Simulation summary

Q: What does HSE06 give for monoclinic K2ThCu2S4 (C2/m) ((100) biaxial strain, ε∥ = +1.5%, ε⊥ = 0)?
A: The theoretical VBM–CBM gap is 2.1 eV.
In experiments on unstrained K2ThCu2S4 (C2/m), the band gap is 2.17 eV (optical measurement).

Task: estimate the LDA (VWN) result for cubic Ti6AlGaC2 (Fm-3m).
Answer: theoretical VBM–CBM gap 0.0 eV